Relaxed structures from a DFT study of Nb on Ta's site in LiTaO3 (R3c)

They can include metastable forms and reference structures, such as a clean host or a free molecule. Learned potentials proposed many of the starting structures, and made any amorphous part.

A periodic cell (Li16NbO48Ta15), relaxed in r2SCAN with forces of up to 0.20 eV/Å left:
80
Lattice="5.1374 -8.8982 0 -5.1374 -8.8982 0 -5.1374 -2.9661 -9.201" pbc="T T T"
Li -2.565 -16.313 -9.166
Li -5.133 -11.865 -9.163
Li -2.564 -7.417 -9.165
Li -0.001 -11.853 -9.147
Ta -5.138 -14.832 -8.482
Ta -7.71 -10.384 -8.481
Ta -2.563 -10.389 -8.48
Ta -5.134 -5.926 -8.477
O -4.214 -19.485 -7.524
O -4.134 -16.152 -7.519
O -6.783 -15.035 -7.522
O -1.644 -15.031 -7.519
O -4.49 -13.299 -7.525
O -6.701 -11.703 -7.518
O -1.558 -11.707 -7.528
O -4.211 -10.587 -7.521
O -1.92 -8.851 -7.524
O -7.057 -8.847 -7.527
O -4.135 -7.256 -7.519
O -4.484 -4.403 -7.523
Li -2.544 -13.357 -6.87
Li -5.135 -8.899 -6.867
Li -0.004 -8.911 -6.86
Li -2.579 -4.444 -6.874
Ta -2.568 -16.317 -6.185
Ta -5.134 -11.868 -6.184
Nb 0.002 -11.866 -6.165
Ta -2.567 -7.419 -6.185
O -3.567 -17.639 -5.221
O -3.208 -14.781 -5.224
O -6.136 -13.188 -5.219
O -1.001 -13.187 -5.227
O -3.491 -12.067 -5.214
O -5.777 -10.332 -5.226
O -0.638 -10.333 -5.231
O -3.566 -8.74 -5.22
O -6.059 -7.619 -5.219
O -0.921 -7.62 -5.218
O -3.209 -5.884 -5.224
O -3.493 -3.169 -5.22
Li -0.005 -14.833 -4.566
Li 2.569 -10.374 -4.558
Li 0.005 -5.931 -4.565
Li -2.572 -10.366 -4.546
Ta -2.578 -13.348 -3.879
Ta -5.138 -8.899 -3.884
Ta 0.004 -8.892 -3.879
Ta -2.564 -4.458 -3.881
O -1.645 -18.002 -2.922
O -1.562 -14.667 -2.924
O -4.216 -13.553 -2.919
O 0.925 -13.549 -2.922
O -1.919 -11.817 -2.924
O -4.132 -10.221 -2.922
O 1.004 -10.222 -2.923
O -1.644 -9.108 -2.927
O -4.489 -7.367 -2.925
O 0.651 -7.365 -2.923
O -1.563 -5.774 -2.917
O -1.922 -2.918 -2.925
Li 0.001 -11.864 -2.262
Li -2.567 -7.418 -2.263
Li 2.574 -7.413 -2.262
Li 0 -2.965 -2.263
Ta 0.003 -14.832 -1.585
Ta -2.568 -10.385 -1.581
Ta 2.57 -10.384 -1.583
Ta 0.003 -5.934 -1.571
O -0.999 -16.153 -0.624
O -0.641 -13.298 -0.625
O -3.569 -11.709 -0.623
O 1.569 -11.705 -0.621
O -0.922 -10.585 -0.618
O -3.21 -8.851 -0.625
O 1.926 -8.849 -0.626
O -0.997 -7.26 -0.622
O -3.488 -6.136 -0.622
O 1.65 -6.136 -0.618
O -0.643 -4.401 -0.622
O -0.922 -1.688 -0.618

A periodic cell (Li16NbO48Ta15, charge +2), relaxed in r2SCAN with forces of up to 0.32 eV/Å left:
80
Lattice="5.1374 -8.8982 0 -5.1374 -8.8982 0 -5.1374 -2.9661 -9.201" pbc="T T T"
Li -2.673 -16.317 -9.144
Li -5.081 -11.923 -9.137
Li -2.543 -7.401 -9.121
Ta -5.232 -6.122 -8.582
Ta -5.156 -14.82 -8.474
Ta -7.643 -10.391 -8.504
Ta -2.56 -10.359 -8.474
O -1.718 -15.109 -7.583
O -4.218 -19.448 -7.545
O -4.149 -16.128 -7.498
O -6.799 -15.026 -7.513
O -4.482 -13.283 -7.534
O -6.701 -11.708 -7.48
O -1.515 -11.632 -7.521
O -4.204 -10.581 -7.511
O -7.08 -8.878 -7.502
O -1.912 -8.813 -7.537
O -4.161 -7.285 -7.506
O -4.687 -4.579 -7.196
Li -2.499 -13.335 -6.963
Li -5.166 -17.633 -6.892
Li -5.138 -8.923 -6.802
Li -2.483 -4.483 -6.744
Ta -2.571 -16.316 -6.174
Ta -5.094 -11.867 -6.184
Nb 0.115 -11.591 -6.199
Ta -2.585 -7.423 -6.178
O -0.43 -13.514 -5.975
O -3.613 -17.634 -5.225
O -3.132 -14.735 -5.2
O -6.114 -13.168 -5.206
O -3.383 -12.114 -5.246
O -5.73 -10.348 -5.207
O -3.568 -8.732 -5.202
O -6.068 -7.652 -5.223
O -0.927 -7.646 -5.214
O -3.149 -5.86 -5.217
O -3.474 -3.087 -5.202
O -0.729 -10.351 -5.123
Li -0.066 -5.963 -4.679
Li -5.05 -6.023 -4.577
Li -2.517 -19.232 -4.513
Li -2.618 -10.378 -4.518
Ta -5.138 -8.9 -3.871
Ta -2.55 -4.436 -3.854
Ta -2.752 -13.339 -3.777
Ta -0.007 -8.865 -3.846
O -1.539 -14.592 -3.003
O -1.637 -18.012 -2.905
O 0.925 -13.522 -2.937
O -1.934 -11.826 -2.93
O -4.115 -10.217 -2.91
O 1 -10.185 -2.898
O -1.639 -9.075 -2.86
O -4.507 -7.341 -2.945
O 0.682 -7.315 -2.93
O -1.563 -5.775 -2.909
O -1.918 -2.9 -2.905
O -4.308 -13.465 -2.823
Li -2.494 -16.311 -2.268
Li -2.63 -7.402 -2.323
Li -0.061 -2.849 -2.283
Li -0.007 -11.843 -2.239
Ta 0.009 -14.795 -1.598
Ta -2.571 -10.369 -1.559
Ta 2.549 -10.382 -1.559
Ta -0.018 -6.021 -1.569
O -1.045 -16.109 -0.68
O -0.639 -13.282 -0.623
O 1.545 -11.699 -0.62
O -0.93 -10.583 -0.612
O -3.248 -8.873 -0.575
O 1.94 -8.833 -0.606
O -0.986 -7.335 -0.604
O -3.491 -6.163 -0.631
O 1.617 -6.097 -0.611
O -0.737 -4.479 -0.604
O -0.925 -1.704 -0.582
O -3.608 -11.663 -0.529
Li -0.074 -17.739 -0.117

A periodic cell (Li16NbO48Ta15, charge +4), relaxed in r2SCAN with forces of up to 0.20 eV/Å left:
80
Lattice="5.1374 -8.8982 0 -5.1374 -8.8982 0 -5.1374 -2.9661 -9.201" pbc="T T T"
Li -2.597 -16.311 -9.166
Li -5.102 -11.942 -9.142
Li -2.557 -7.356 -9.125
Ta -2.675 -10.311 -8.573
Ta -5.152 -14.835 -8.495
Ta -7.62 -10.375 -8.519
Ta -5.144 -5.946 -8.512
O -4.235 -19.311 -7.535
O -4.084 -16.065 -7.471
O -6.778 -15.086 -7.503
O -1.622 -14.995 -7.501
O -4.589 -13.272 -7.51
O -1.773 -11.796 -7.526
O -4.264 -10.586 -7.529
O -1.93 -8.907 -7.5
O -7.037 -8.829 -7.511
O -4.127 -7.235 -7.506
O -6.805 -11.693 -7.409
O -4.543 -4.387 -7.416
Li -2.755 -13.449 -6.981
Li -5.133 -17.58 -6.851
Li -7.676 -13.43 -6.929
Li -5.129 -8.889 -6.855
Nb -0.212 -11.531 -6.592
Ta -2.501 -16.328 -6.181
Ta -5.142 -11.844 -6.176
Ta -2.578 -7.452 -6.191
O -0.682 -10.312 -5.27
O -3.557 -17.581 -5.199
O -3.047 -14.679 -5.231
O -6.201 -13.152 -5.178
O -3.465 -12.103 -5.213
O -5.785 -10.326 -5.203
O -3.56 -8.753 -5.194
O -6.019 -7.608 -5.194
O -0.904 -7.636 -5.234
O -3.151 -5.89 -5.184
O 0.027 -13.032 -5.143
O 1.144 -12.292 -4.979
Li -5.108 -14.854 -4.836
Li -2.562 -10.391 -4.555
Li -2.494 -19.119 -4.429
Li -5.051 -6.065 -4.413
Ta -5.121 -8.921 -3.889
Ta 0.004 -8.849 -3.876
Ta -2.748 -13.354 -3.774
Ta -2.484 -4.592 -3.771
O -1.915 -11.819 -2.957
O 1.008 -10.239 -2.973
O -1.982 -2.933 -2.968
O -1.629 -18.035 -2.902
O -1.546 -14.593 -2.944
O -4.328 -13.507 -2.862
O -4.137 -10.206 -2.854
O -1.629 -9.106 -2.919
O -4.538 -7.399 -2.854
O 0.67 -7.342 -2.9
O 0.984 -13.626 -2.826
O -1.576 -5.901 -2.819
Li -2.515 -16.332 -2.377
Li 0.014 -11.891 -2.313
Li -2.642 -7.503 -2.279
Li -0.078 -2.889 -2.261
Ta -2.521 -10.38 -1.592
Ta 2.523 -10.398 -1.581
Ta -0.006 -14.827 -1.524
Ta -0.028 -5.97 -1.542
Li -5.127 -8.919 -0.832
O -0.938 -1.728 -0.654
O -1.041 -16.179 -0.616
O -0.665 -13.308 -0.578
O -3.555 -11.657 -0.564
O 1.554 -11.719 -0.611
O -0.897 -10.59 -0.619
O -3.165 -8.84 -0.615
O 1.889 -8.848 -0.646
O -3.49 -6.157 -0.578
O 1.658 -6.07 -0.616
O -0.648 -4.427 -0.583
O -0.932 -7.307 -0.533

A periodic cell (Li16NbO48Ta15, charge -2), relaxed in r2SCAN with forces of up to 0.14 eV/Å left:
80
Lattice="5.1374 -8.8982 0 -5.1374 -8.8982 0 -5.1374 -2.9661 -9.201" pbc="T T T"
Li -2.558 -16.312 -9.156
Li -5.14 -11.852 -9.172
Li -2.571 -7.411 -9.168
Li 0.009 -11.859 -9.14
Ta -5.132 -14.844 -8.505
Ta -7.706 -10.397 -8.509
Ta -2.56 -10.4 -8.498
Ta -5.124 -5.954 -8.51
O -4.222 -19.475 -7.535
O -4.147 -16.169 -7.52
O -6.796 -15.034 -7.514
O -1.668 -15.037 -7.516
O -4.503 -13.322 -7.488
O -6.704 -11.721 -7.52
O -1.577 -11.719 -7.526
O -4.224 -10.59 -7.513
O -7.079 -8.867 -7.484
O -1.934 -8.871 -7.491
O -4.131 -7.284 -7.524
O -4.527 -4.456 -7.47
Li -2.548 -13.357 -6.876
Li -5.14 -8.905 -6.877
Li 0.004 -8.917 -6.85
Li -2.586 -4.451 -6.871
Ta -2.55 -16.312 -6.211
Ta -5.127 -11.867 -6.201
Nb 0.036 -11.857 -6.203
Ta -2.555 -7.417 -6.202
O -3.567 -17.624 -5.192
O -3.234 -14.794 -5.209
O -6.138 -13.188 -5.198
O -1.013 -13.166 -5.154
O -3.497 -12.063 -5.209
O -5.799 -10.342 -5.208
O -0.667 -10.322 -5.197
O -3.57 -8.737 -5.198
O -6.048 -7.614 -5.215
O -0.919 -7.607 -5.219
O -3.23 -5.897 -5.205
O -3.465 -3.174 -5.223
Li -0.007 -14.807 -4.584
Li 2.565 -10.372 -4.562
Li -2.563 -10.378 -4.544
Li 0.016 -5.926 -4.546
Ta -2.548 -13.371 -3.919
Ta -5.131 -8.911 -3.905
Ta -0.003 -8.93 -3.92
Ta -2.564 -4.464 -3.901
O -1.656 -18.003 -2.914
O -1.572 -14.695 -2.91
O -4.235 -13.555 -2.917
O 0.91 -13.552 -2.913
O -1.959 -11.843 -2.872
O -4.145 -10.233 -2.919
O 1.005 -10.241 -2.922
O -1.667 -9.103 -2.91
O -4.506 -7.39 -2.886
O 0.617 -7.392 -2.883
O -1.578 -5.788 -2.921
O -1.937 -2.939 -2.888
Li -0.007 -11.867 -2.273
Li -2.557 -7.423 -2.253
Li 2.554 -7.423 -2.269
Li 0.009 -2.983 -2.263
Ta 0.01 -14.833 -1.602
Ta -2.549 -10.381 -1.611
Ta 2.581 -10.383 -1.601
Ta 0.024 -5.933 -1.611
O -0.998 -16.155 -0.596
O -0.66 -13.311 -0.605
O -3.571 -11.691 -0.587
O 1.565 -11.701 -0.598
O -0.911 -10.585 -0.616
O -3.231 -8.858 -0.608
O 1.908 -8.859 -0.61
O -1.003 -7.25 -0.598
O -3.486 -6.127 -0.624
O 1.658 -6.137 -0.617
O -0.666 -4.42 -0.607
O -0.921 -1.685 -0.617

A periodic cell (Li16NbO48Ta15, charge -1, atomic moments summing to 0.8 μB), relaxed in r2SCAN with forces of up to 0.17 eV/Å left:
80
Lattice="5.1374 -8.8982 0 -5.1374 -8.8982 0 -5.1374 -2.9661 -9.201" pbc="T T T"
Li -5.137 -11.85 -9.179
Li -7.691 -7.416 -9.161
Li -2.566 -7.409 -9.179
Li 0.011 -11.867 -9.13
Ta -5.137 -14.829 -8.483
Ta -7.704 -10.392 -8.503
Ta -2.563 -10.386 -8.477
Ta -5.122 -5.946 -8.502
O -4.208 -19.462 -7.544
O -4.141 -16.154 -7.52
O -6.784 -15.032 -7.523
O -1.66 -15.039 -7.518
O -4.481 -13.301 -7.521
O -6.697 -11.71 -7.521
O -1.57 -11.701 -7.531
O -4.214 -10.586 -7.522
O -7.07 -8.851 -7.503
O -1.913 -8.848 -7.521
O -4.125 -7.274 -7.525
O -4.519 -4.447 -7.499
Li -2.533 -13.344 -6.86
Li -5.142 -8.9 -6.878
Li 0.011 -8.91 -6.854
Li -2.586 -4.444 -6.878
Ta -2.55 -16.309 -6.205
Ta -5.138 -11.871 -6.185
Nb 0.044 -11.849 -6.199
Ta -2.568 -7.42 -6.183
O -3.563 -17.619 -5.204
O -3.225 -14.786 -5.219
O -6.131 -13.194 -5.218
O -1.021 -13.164 -5.161
O -3.5 -12.065 -5.213
O -5.779 -10.33 -5.225
O -0.665 -10.3 -5.2
O -3.566 -8.741 -5.217
O -6.049 -7.614 -5.217
O -0.925 -7.604 -5.218
O -3.213 -5.886 -5.224
O -3.458 -3.174 -5.221
Li -0.001 -14.811 -4.579
Li -2.561 -10.385 -4.551
Li 2.57 -10.368 -4.574
Li 0.013 -5.934 -4.548
Ta -2.541 -13.364 -3.915
Ta -5.137 -8.896 -3.885
Ta -0.007 -8.929 -3.918
Ta -2.572 -4.449 -3.886
O -1.645 -18 -2.922
O -1.563 -14.685 -2.911
O -4.223 -13.554 -2.916
O 0.921 -13.551 -2.92
O -1.953 -11.827 -2.888
O -4.142 -10.218 -2.918
O 1.011 -10.229 -2.921
O -1.66 -9.1 -2.905
O -4.484 -7.368 -2.921
O 0.622 -7.377 -2.906
O -1.572 -5.771 -2.924
O -1.915 -2.919 -2.92
Li -0.01 -11.864 -2.279
Li -2.553 -7.413 -2.257
Li 2.553 -7.418 -2.272
Li 0.014 -2.975 -2.264
Ta 0.002 -14.838 -1.584
Ta -2.551 -10.375 -1.603
Ta 2.569 -10.386 -1.584
Ta 0.023 -5.932 -1.607
O -0.994 -16.158 -0.618
O -0.641 -13.3 -0.624
O -3.57 -11.692 -0.603
O 1.569 -11.708 -0.619
O -0.912 -10.585 -0.616
O -3.222 -8.85 -0.617
O 1.926 -8.849 -0.627
O -1.001 -7.247 -0.611
O -3.485 -6.128 -0.627
O 1.659 -6.136 -0.62
O -0.656 -4.411 -0.617
O -0.923 -1.688 -0.621

A periodic cell (Li16NbO48Ta15, charge +3, atomic moments summing to 0.9 μB), relaxed in r2SCAN with forces of up to 0.70 eV/Å left:
80
Lattice="5.1374 -8.8982 0 -5.1374 -8.8982 0 -5.1374 -2.9661 -9.201" pbc="T T T"
Li -2.71 -16.333 -9.137
Li -5.083 -11.934 -9.127
Li -2.537 -7.411 -9.122
Ta -5.243 -6.198 -8.652
Ta -5.167 -14.821 -8.479
Ta -7.613 -10.376 -8.52
Ta -2.554 -10.374 -8.464
O -1.681 -15.069 -7.557
O -4.214 -19.33 -7.522
O -4.122 -16.1 -7.494
O -6.795 -15.042 -7.504
O -4.518 -13.275 -7.527
O -6.713 -11.684 -7.465
O -1.5 -11.689 -7.472
O -4.19 -10.591 -7.491
O -7.062 -8.856 -7.512
O -1.912 -8.836 -7.515
O -4.157 -7.277 -7.514
O -4.62 -4.549 -7.266
Li -2.617 -13.362 -7.037
Li -5.163 -17.566 -6.897
Li -5.137 -8.922 -6.792
Li -7.531 -13.378 -6.739
Ta -2.556 -16.314 -6.169
Ta -5.099 -11.857 -6.169
Nb 0.11 -11.482 -6.239
Ta -2.591 -7.431 -6.174
O -0.226 -13.588 -6.11
O -3.61 -17.618 -5.218
O -3.096 -14.709 -5.209
O -6.133 -13.165 -5.205
O -3.403 -12.113 -5.221
O -5.749 -10.346 -5.194
O -3.575 -8.735 -5.198
O -6.059 -7.65 -5.212
O -0.932 -7.636 -5.202
O -3.173 -5.863 -5.218
O -3.536 -3.116 -5.219
O -0.739 -10.317 -5.119
Li -5.19 -14.849 -4.741
Li -2.63 -10.385 -4.502
Li 2.605 -10.341 -4.505
Li -5.047 -6.108 -4.492
Ta -5.145 -8.91 -3.864
Ta -2.761 -13.34 -3.751
Ta -0.012 -8.859 -3.836
Ta -2.558 -4.459 -3.85
O -1.543 -14.598 -2.987
O -1.634 -18.021 -2.887
O 0.915 -13.537 -2.934
O -1.933 -11.822 -2.929
O -4.111 -10.214 -2.898
O 0.998 -10.182 -2.896
O -4.517 -7.352 -2.928
O 0.71 -7.323 -2.929
O -1.565 -5.791 -2.907
O -1.938 -2.907 -2.916
O -4.317 -13.471 -2.802
O -1.636 -9.071 -2.845
Li -2.476 -16.322 -2.273
Li -0.015 -11.849 -2.258
Li -5.202 -11.744 -2.347
Li -2.637 -7.402 -2.339
Ta 0.003 -14.8 -1.584
Ta 2.542 -10.394 -1.56
Ta 0.007 -6.061 -1.6
Ta -2.577 -10.373 -1.546
O -1.041 -16.121 -0.653
O -0.644 -13.292 -0.608
O 1.542 -11.705 -0.615
O -0.931 -10.586 -0.609
O 1.956 -8.854 -0.576
O -0.975 -7.348 -0.609
O -3.486 -6.169 -0.634
O 1.61 -6.124 -0.582
O -0.779 -4.528 -0.62
O -0.921 -1.736 -0.582
O -3.611 -11.689 -0.546
O -3.253 -8.888 -0.532
Li -5.208 -8.879 -0.248

A periodic cell (Li16NbO48Ta15, charge +4), relaxed in r2SCAN with forces of up to 0.41 eV/Å left:
80
Lattice="5.1374 -8.8982 0 -5.1374 -8.8982 0 -5.1374 -2.9661 -9.201" pbc="T T T"
Li -2.725 -16.406 -9.154
Li -7.663 -16.225 -9.196
Li -5.167 -11.881 -9.129
Ta -5.286 -6.192 -8.733
Ta -2.632 -10.339 -8.587
Ta -5.092 -14.827 -8.522
Ta -7.72 -10.417 -8.472
O -4.09 -16.13 -7.532
O -6.745 -15.124 -7.548
O -1.581 -15 -7.472
O -4.553 -13.312 -7.471
O -1.714 -11.784 -7.541
O -6.667 -11.676 -7.505
O -4.212 -10.57 -7.51
O -7.099 -8.864 -7.507
O -1.907 -8.898 -7.502
O -4.147 -7.199 -7.53
O -4.233 -19.661 -7.45
Li -5.08 -17.721 -6.934
Li -2.659 -13.453 -6.894
Li -7.175 -13.43 -6.95
Li -5.166 -8.886 -6.874
Ta -2.57 -7.475 -6.278
O -3.695 -3.96 -6.26
Ta -2.553 -16.312 -6.191
Ta -5.098 -11.785 -6.174
Nb -0.39 -11.713 -6.222
O -3.629 -17.622 -5.249
O -3.203 -14.763 -5.231
O -6.187 -13.151 -5.219
O -1.016 -13.161 -5.212
O -3.51 -12.045 -5.153
O -5.79 -10.319 -5.182
O -0.809 -10.268 -5.19
O -3.591 -8.711 -5.228
O -6.079 -7.618 -5.181
O -0.963 -7.597 -5.192
O -3.246 -5.843 -5.249
O -3.594 -3.162 -5.156
Li -5.123 -14.807 -4.976
Li -0.037 -14.795 -4.599
Li -2.507 -19.133 -4.507
Li -2.664 -10.34 -4.441
Ta -2.621 -13.371 -3.855
Ta -5.113 -8.857 -3.889
Ta -0.013 -8.887 -3.883
Ta -2.436 -4.538 -3.779
O 1.032 -10.234 -2.976
O -1.605 -18.032 -2.872
O -1.565 -14.664 -2.924
O -4.253 -13.561 -2.874
O 0.967 -13.562 -2.938
O -1.963 -11.833 -2.876
O -4.11 -10.17 -2.888
O -1.614 -9.108 -2.874
O -4.493 -7.371 -2.87
O 0.722 -7.409 -2.88
O -1.579 -5.899 -2.879
O -1.91 -2.949 -2.909
Li -5.107 -11.809 -2.691
Li -2.468 -16.347 -2.368
Li -0.001 -11.869 -2.333
Li -2.613 -7.496 -2.213
Ta -0.016 -14.796 -1.601
Ta -2.54 -10.403 -1.561
Ta 2.552 -10.38 -1.585
Ta 0.038 -6.08 -1.644
Li -5.134 -8.879 -0.703
O -1.052 -16.135 -0.641
O -0.641 -13.273 -0.644
O 1.583 -11.719 -0.627
O -0.908 -10.574 -0.592
O -3.196 -8.845 -0.614
O 1.89 -8.841 -0.641
O -1.004 -7.271 -0.59
O -3.559 -6.177 -0.553
O 1.62 -6.063 -0.566
O -0.806 -4.525 -0.641
O -3.607 -11.623 -0.496
O -0.945 -1.684 -0.546

A periodic cell (Li16NbO48Ta15, charge +3, atomic moments summing to 0.9 μB), relaxed in r2SCAN with forces of up to 0.33 eV/Å left:
80
Lattice="5.1374 -8.8982 0 -5.1374 -8.8982 0 -5.1374 -2.9661 -9.201" pbc="T T T"
Li -2.572 -16.294 -9.151
Li -5.101 -11.95 -9.146
Li -2.572 -7.35 -9.118
Ta -2.669 -10.314 -8.565
Ta -5.154 -14.849 -8.486
Ta -7.627 -10.368 -8.524
Ta -5.128 -5.879 -8.475
O -4.236 -19.286 -7.545
O -4.094 -16.074 -7.468
O -6.786 -15.077 -7.503
O -1.618 -14.997 -7.505
O -4.592 -13.275 -7.51
O -1.774 -11.802 -7.526
O -4.264 -10.59 -7.529
O -1.937 -8.903 -7.503
O -7.032 -8.83 -7.518
O -4.128 -7.215 -7.499
O -4.515 -4.324 -7.493
O -6.808 -11.689 -7.409
Li -2.756 -13.456 -6.981
Li -7.693 -13.424 -6.952
Li -5.122 -8.879 -6.866
Li -5.138 -17.588 -6.831
Nb -0.185 -11.56 -6.627
Ta -2.492 -16.322 -6.196
Ta -5.153 -11.85 -6.172
Ta -2.591 -7.446 -6.181
O -0.648 -10.33 -5.285
O -3.55 -17.572 -5.201
O -3.043 -14.681 -5.233
O -6.209 -13.158 -5.183
O -3.476 -12.104 -5.209
O -5.797 -10.331 -5.202
O -3.56 -8.771 -5.203
O -6.012 -7.612 -5.199
O -0.909 -7.638 -5.241
O -3.171 -5.912 -5.158
O -0.044 -12.986 -5.045
O 1.128 -12.334 -5.011
Li -5.102 -14.866 -4.849
Li -2.538 -10.402 -4.563
Li -2.501 -19.109 -4.422
Li -5.048 -6.07 -4.394
Ta -5.117 -8.928 -3.892
Ta 0.007 -8.854 -3.876
Ta -2.746 -13.353 -3.77
Ta -2.49 -4.596 -3.763
O -1.908 -11.819 -2.97
O 1.012 -10.23 -2.97
O -1.986 -2.934 -2.972
O -1.626 -18.031 -2.904
O -1.547 -14.597 -2.938
O -4.326 -13.504 -2.861
O -4.139 -10.214 -2.859
O -1.628 -9.114 -2.93
O -4.535 -7.406 -2.855
O 0.663 -7.34 -2.906
O 0.993 -13.62 -2.805
O -1.581 -5.902 -2.814
Li -2.523 -16.333 -2.375
Li 0.015 -11.887 -2.306
Li -2.637 -7.516 -2.284
Li -0.078 -2.894 -2.228
Ta -2.526 -10.4 -1.591
Ta 2.517 -10.398 -1.58
Ta -0.003 -14.827 -1.523
Ta -0.033 -5.95 -1.526
Li -5.121 -8.925 -0.831
O -0.939 -1.73 -0.665
O -1.032 -16.181 -0.612
O -0.673 -13.313 -0.574
O -3.556 -11.674 -0.589
O 1.554 -11.714 -0.605
O -0.9 -10.599 -0.621
O -3.155 -8.837 -0.63
O 1.891 -8.845 -0.647
O -3.483 -6.149 -0.584
O 1.664 -6.074 -0.618
O -0.635 -4.426 -0.576
O -0.928 -7.31 -0.531

A periodic cell (Li16NbO48Ta15, charge +2), relaxed in r2SCAN with forces of up to 0.54 eV/Å left:
80
Lattice="5.1374 -8.8982 0 -5.1374 -8.8982 0 -5.1374 -2.9661 -9.201" pbc="T T T"
Li -5.215 -11.917 -9.058
Li -7.7 -7.461 -9.119
Ta -5.12 -14.86 -8.492
Ta -7.761 -10.401 -8.493
Ta -2.673 -10.137 -8.531
Ta -5.138 -5.955 -8.478
O -2.119 -12.055 -8.272
O -4.327 -19.553 -7.559
O -4.139 -16.171 -7.509
O -6.78 -15.091 -7.527
O -1.642 -15.088 -7.535
O -4.556 -13.304 -7.523
O -6.737 -11.706 -7.513
O -4.238 -10.532 -7.52
O -7.11 -8.891 -7.514
O -4.097 -7.273 -7.53
O -4.557 -4.382 -7.515
O -1.839 -8.898 -7.42
Li -7.673 -13.392 -7.154
Li -2.644 -13.456 -6.894
Li -5.182 -8.882 -6.83
Li 0.048 -8.926 -6.83
Ta -2.566 -16.338 -6.185
Ta -5.158 -11.872 -6.174
Ta -2.566 -7.403 -6.154
Nb 0.18 -11.88 -6.06
O -3.196 -14.78 -5.253
O -1.026 -13.132 -5.33
O -3.593 -17.656 -5.22
O -6.136 -13.208 -5.206
O -3.494 -12.059 -5.248
O -0.631 -10.369 -5.239
O -5.786 -10.335 -5.214
O -3.571 -8.729 -5.209
O -6.074 -7.65 -5.209
O -0.931 -7.612 -5.164
O -3.254 -5.863 -5.227
O -3.407 -3.094 -5.123
Li -5.081 -14.832 -4.644
Li -0.077 -14.846 -4.585
Li -2.56 -10.378 -4.561
Li -7.643 -10.285 -4.598
Ta -2.593 -13.326 -3.911
Ta -5.12 -8.917 -3.873
Ta 0.004 -8.899 -3.861
Ta -2.547 -4.562 -3.893
O -1.52 -14.638 -2.997
O -1.645 -18.042 -2.893
O -4.216 -13.596 -2.942
O 0.955 -13.536 -2.92
O -1.922 -11.822 -2.935
O -4.116 -10.236 -2.927
O -1.64 -9.123 -2.923
O -4.507 -7.377 -2.91
O 0.687 -7.411 -2.878
O -1.579 -5.87 -2.915
O -1.831 -3.023 -2.91
O 1.038 -10.198 -2.835
Li -2.484 -16.272 -2.453
Li -5.041 -11.894 -2.252
Li -0.02 -11.877 -2.24
Li -2.618 -7.492 -2.249
Ta 2.663 -10.6 -1.694
Ta -0.006 -14.827 -1.596
Ta -2.551 -10.398 -1.588
Ta -0.07 -5.964 -1.605
O -0.852 -1.784 -0.691
O -1.063 -16.101 -0.638
O -0.655 -13.288 -0.647
O 1.59 -11.757 -0.616
O -3.559 -11.702 -0.607
O -0.917 -10.598 -0.611
O -3.218 -8.859 -0.639
O -1.006 -7.282 -0.592
O -3.506 -6.154 -0.617
O 1.644 -6.104 -0.648
O -0.631 -4.449 -0.613
O 2.125 -9.056 -0.293
Li 5.065 -8.916 -0.065
Li -2.54 -13.214 -0.028
